{"formula": "YAu5", "sg": "F-43m", "xc": "MACE-MPA-0 (machine-learned potential)", "remark": "without LO-TO splitting", "maximum zone-center phonon frequency (no LO-TO splitting) [1/cm]": 208}
{"formula": "ZrCoNiZn", "sg": "F-43m, No. 216", "case": "uniaxially strained by +1% along [111], zero transverse strain", "xc": "HSE06", "wavenumber of the lowest-lying optical phonon at the Brillouin zone centre (negative if imaginary) [1/cm]": 158.1}
{"formula": "SrCaAuAs", "sg": "F-43m, No. 216", "xc": "WC", "calculated direct gap Eg,dir [eV]": 0.470}
{"formula": "PrCoSi", "sg": "P4/nmm, No. 129", "xc": "HSE06", "magnetic moment [μ_B/atom]": 0.8}
{"formula": "Sr3NBi", "sg": "Pm-3m, No. 221", "xc": "LDA", "V/N [Å³ per atom]": 27}
{"formula": "Tl4AsBi3", "sg": "P-43m, No. 215", "xc": "HISS", "wavenumber of the lowest-lying optical phonon at the Brillouin zone centre (negative if imaginary) [1/cm]": 13.63}
{"formula": "Li2ZnGeS2Se2", "sg": "C2, No. 5", "xc": "PBEsol", "wavenumber of the lowest-lying optical phonon at the Brillouin zone centre (negative if imaginary) [1/cm]": 78.14, "average ε∞": 5.849, "zero-frequency electronic refractive index (directional average)": 2.418}
{"formula": "BeO", "sg": "P4_2/mnm, No. 136", "xc": "r2SCAN", "remark": "without LO-TO splitting", "maximum zone-center phonon frequency (no LO-TO splitting) [1/cm]": 989, "experimental value": "BeO (bromellite, P63mc): highest zone-centre phonon = 1097 cm⁻¹ (Raman)"}
{"formula": "ScIr2Pb", "sg": "Fm-3m, No. 225", "xc": "rMS-RPBEl", "DOS within ~0.2 eV of EF [states/eV per atom]": 0.862, "avg. Fermi velocity vF [10⁵ m/s]": 2.750, "spin polarisation near the Fermi level [%]": -6.75, "maximum local spin moment [μ_B]": 0.394}
{"formula": "Hf4NiGe", "sg": "I422, No. 97", "xc": "PBEsol", "ρ0 × λ (∥ c) [10⁻¹⁶ Ω m²]": 11.35, "Poisson's ratio (Voigt–Reuss–Hill average)": 0.386, "longitudinal sound velocity vl (polycrystalline) [km/s]": 3.770, "vt (polycrystal) [km/s]": 1.627, "elastic-constant Debye temperature TD [K]": 208.3}
{"formula": "Y2PtNi", "sg": "P4/mmm, No. 123", "xc": "MACE-MPA-0 (machine-learned potential)", "bulk modulus B [GPa]": 89}
{"formula": "LaZnSn2", "sg": "P4/nmm, No. 129", "xc": "HISS", "bulk modulus B [GPa]": 62}
{"formula": "CrMn2Ga", "sg": "Fm-3m", "case": "+2.4% biaxial strain in the (001) plane, other dimensions held", "xc": "r2SCAN+SOC", "remark": "doubtful: the run may have ended in a false, metastable or unconverged electronic or spin state", "DOS within ~0.2 eV of EF [states/eV per atom]": 0.882, "maximum local spin moment [μ_B]": 3.787, "maximum on-site orbital magnetic moment (absolute value) [μ_B]": 0.021}
{"formula": "SrLa2Al2", "sg": "Cmmm, No. 65", "xc": "rVV10", "DOS within ~0.2 eV of EF [states/eV per atom]": 1.246}
{"formula": "BaCaHg2Al2", "sg": "P-3m1, No. 164", "xc": "SCAN", "calculated energy gap [eV]": 0.0}
{"formula": "wurtzite SiGe", "sg": "P63mc", "case": "at 1.5 GPa", "xc": "GFN1-xTB (tight binding)", "V/N [Å³ per atom]": 23}
{"formula": "Mg2Hg2S3Se", "sg": "R3m, No. 160", "xc": "r2SCAN", "remark": "without LO-TO splitting", "maximum zone-center phonon frequency (no LO-TO splitting) [1/cm]": 362}
{"formula": "NaSe", "sg": "P-1, No. 2", "xc": "r2SCAN", "remark": "doubtful: two programs disagree under PBEsol", "average ε∞": 4.825, "zero-frequency electronic refractive index (directional average)": 2.197}
{"formula": "Cu2Ga2STe3", "sg": "C2, No. 5", "xc": "LDA", "average electron effective mass [m₀]": 0.05}
{"formula": "chalcopyrite AgAlSe2", "sg": "I-42d", "xc": "r2SCAN", "V/N [Å³ per atom]": 25, "experimental value": "volume = 23.83 Å³/atom (diffraction)"}
{"formula": "CaTe", "sg": "P6_3/mmc, No. 194", "xc": "LDA", "V/N [Å³ per atom]": 31, "experimental value": "CaTe (Fm-3m): volume = 31.93 Å³/atom (diffraction)"}
{"formula": "Ta3Nb3CN2", "sg": "P3m1, No. 156", "xc": "BLYP", "V/N [Å³ per atom]": 14}
{"formula": "Ge13C", "sg": "I-4m2, No. 119", "case": "under biaxial strain of -2% in the (001) plane", "xc": "HISS", "total energy per atom referenced to zero strain [meV per atom]": 9.310, "mean biaxial stress (tension positive) [GPa]": -3.721}
{"formula": "RuNi", "sg": "Pmmn, No. 59", "xc": "r2SCAN+SOC", "DOS within ~0.2 eV of EF [states/eV per atom]": 1.056, "avg. Fermi velocity vF [10⁵ m/s]": 3.467}